{"compound": "Nb₃Al₃C₅", "space_group": "P6₃/mmc, no. 194", "method": "SCAN", "D(E) averaged from about 0.4 eV below to about 0.4 eV above EF [states/eV per atom]": 0.290}
{"compound": "SnMoS₄", "space_group": "P2₁/m, no. 11", "system": "biaxially strained by -0.5% in the (001) plane", "method": "PBE+D3(BJ)", "D(E) averaged from about 0.4 eV below to about 0.4 eV above EF [states/eV per atom]": 0.253, "E_strain [meV/atom]": 0.597, "average in-plane stress (tensile positive) [GPa]": -0.928}
{"compound": "In₃Cu₅O₄", "space_group": "Cm, no. 8", "system": "at a pressure of 5 GPa", "method": "PBE+D3(BJ)", "remark": "doubtful", "D(E) averaged from about 0.4 eV below to about 0.4 eV above EF [states/eV per atom]": 0.188}
{"compound": "NaYPd10", "space_group": "P6/mmm", "system": "-1.6% uniaxial strain along [0001]", "method": "DFT (PBE)", "D(E) averaged from about 0.4 eV below to about 0.4 eV above EF [states/eV per atom]": 0.809}
{"compound": "Ba₄Sn₃PbO₁₂", "space_group": "Im3̄m, no. 229", "method": "DFT (PBE)", "D(E) averaged from about 0.4 eV below to about 0.4 eV above EF [states/eV per atom]": 0.044}
{"compound": "MoReS₄", "space_group": "P3̄m1, no. 164", "system": "at a pressure of 6 GPa", "method": "PBE+D3(BJ)", "remark": "doubtful", "D(E) averaged from about 0.4 eV below to about 0.4 eV above EF [states/eV per atom]": 0.419}
{"compound": "Pt₁₀In₂CS", "space_group": "Pmmm, no. 47", "method": "LDA (VWN)", "D(E) averaged from about 0.4 eV below to about 0.4 eV above EF [states/eV per atom]": 0.396}
{"compound": "HfVAlC", "space_group": "P3m1, no. 156", "system": "P3m1 configuration, 50% heteroatomic pairs", "method": "DFT (PBE)", "D(E) averaged from about 0.4 eV below to about 0.4 eV above EF [states/eV per atom]": 0.512, "energy difference ΔE with respect to the P3̄m1 arrangement having 0% dissimilar-atom pairs [meV/atom]": 0.117}
{"compound": "CuPb₄Se₄S₄", "space_group": "R3m, no. 160", "method": "RPBE", "D(E) averaged from about 0.4 eV below to about 0.4 eV above EF [states/eV per atom]": 0.610}
{"compound": "Ti₆NbN₇", "space_group": "R3̄m, no. 166", "method": "DFT (PBE)", "D(E) averaged from about 0.4 eV below to about 0.4 eV above EF [states/eV per atom]": 0.434}
{"compound": "Pb₃SnRu₂O₉", "space_group": "P4/mmm, no. 123", "system": "biaxially strained by +2% in the (100) plane", "method": "DFT (PBEsol)", "D(E) averaged from about 0.4 eV below to about 0.4 eV above EF [states/eV per atom]": 0.405, "spin polarization ratio near the Fermi energy [%]": -14.14, "largest single-site spin moment (m_max) [μB]": 0.931, "E_strain [meV/atom]": 10.43, "average in-plane stress (tensile positive) [GPa]": 6.123}
{"compound": "MnPd₂Sb", "space_group": "P4/mmm, no. 123", "system": "magnetic moments reversed on every other (001) plane", "method": "PW91", "D(E) averaged from about 0.4 eV below to about 0.4 eV above EF [states/eV per atom]": 0.501, "largest single-site spin moment (m_max) [μB]": 3.810, "experiment": "MnPd2Sb (Fm-3m): ordered moment 4.4 μB (for Mn, magnetic and neutron diffraction study)"}
{"compound": "ZrNb₅N₆", "space_group": "Cmmm, no. 65", "system": "at a pressure of 6 GPa", "method": "TPSS", "D(E) averaged from about 0.4 eV below to about 0.4 eV above EF [states/eV per atom]": 0.431}
{"compound": "CsOs₂S₆", "space_group": "Fd3̄m, no. 227", "method": "r2SCAN meta-GGA", "D(E) averaged from about 0.4 eV below to about 0.4 eV above EF [states/eV per atom]": 0.932}
{"compound": "Ti₅V₂C₂N₅", "space_group": "R3m, no. 160", "system": "(0001) biaxial strain, ε∥ = +3%, ε⊥ = 0", "method": "DFT (PBE)", "D(E) averaged from about 0.4 eV below to about 0.4 eV above EF [states/eV per atom]": 0.500, "E_strain [meV/atom]": 32.73, "average in-plane stress (tensile positive) [GPa]": 17.52}
{"compound": "HfZr₂TiSe₈", "space_group": "R3m, no. 160", "system": "at a pressure of 4 GPa", "method": "optB86b-vdW", "remark": "doubtful: the average over energy may be far from the value at the Fermi level itself, and can even change the other way", "D(E) averaged from about 0.4 eV below to about 0.4 eV above EF [states/eV per atom]": 0.406}
{"compound": "HfWTi₂O₈", "space_group": "Cm, no. 8", "method": "DFT-LDA", "D(E) averaged from about 0.4 eV below to about 0.4 eV above EF [states/eV per atom]": 0.326}
{"compound": "Al₆N₅As", "space_group": "Pm, no. 6", "method": "DFT (PBEsol)", "D(E) averaged from about 0.4 eV below to about 0.4 eV above EF [states/eV per atom]": 0.067}
{"compound": "CoNiO₂", "space_group": "P2/m, no. 10", "system": "biaxially strained by +0.8% in the (100) plane", "method": "AM05", "remark": "doubtful", "D(E) averaged from about 0.4 eV below to about 0.4 eV above EF [states/eV per atom]": 1.049}
{"compound": "AgCuAs2S2", "space_group": "Pmn21", "system": "-3% biaxial strain in the (010) plane", "method": "PBE+D3(BJ)", "D(E) averaged from about 0.4 eV below to about 0.4 eV above EF [states/eV per atom]": 0.076}
{"compound": "HfZr₅N₆", "space_group": "P6̄m2, no. 187", "system": "biaxially strained by +1.2% in the (112̄0) plane", "method": "DFT (PBE)", "D(E) averaged from about 0.4 eV below to about 0.4 eV above EF [states/eV per atom]": 0.289, "E_strain [meV/atom]": 5.518, "average in-plane stress (tensile positive) [GPa]": 6.279}
{"compound": "IrCo3", "space_group": "P-6m2", "method": "DFT (PBEsol)", "D(E) averaged from about 0.4 eV below to about 0.4 eV above EF [states/eV per atom]": 1.062, "largest single-site spin moment (m_max) [μB]": 1.644}
{"compound": "Au2ZnIn", "space_group": "P-6m2", "system": "at 0.5 GPa", "method": "DFT (PBE)", "D(E) averaged from about 0.4 eV below to about 0.4 eV above EF [states/eV per atom]": 0.342}
{"compound": "LiPdGaF6", "space_group": "P-31c", "method": "DFT-LDA", "D(E) averaged from about 0.4 eV below to about 0.4 eV above EF [states/eV per atom]": 0.558}